Computed values

When unstrained FeSi (cubic FeSi (B20), P213) is measured, the smallest direct gap is 0.07 eV (single crystal, 7 K, spectroscopic ellipsometry). Within HSE03, epsilon-FeSi (P213) (+1.6% uniaxial strain along [111], other dimensions held) (remark: doubtful: the step to a band edge, which was taken from another method's bands, may not hold here) is found to have a computed minimum direct band gap of 1.120 eV. As measured, CaO (Fm-3m) has a smallest direct gap of 6.88 eV (NaCl structure, 2 K, at X). Within GW (G0W0 from PBEsol), rocksalt burnt lime is found to have a computed minimum direct band gap of 6.232 eV.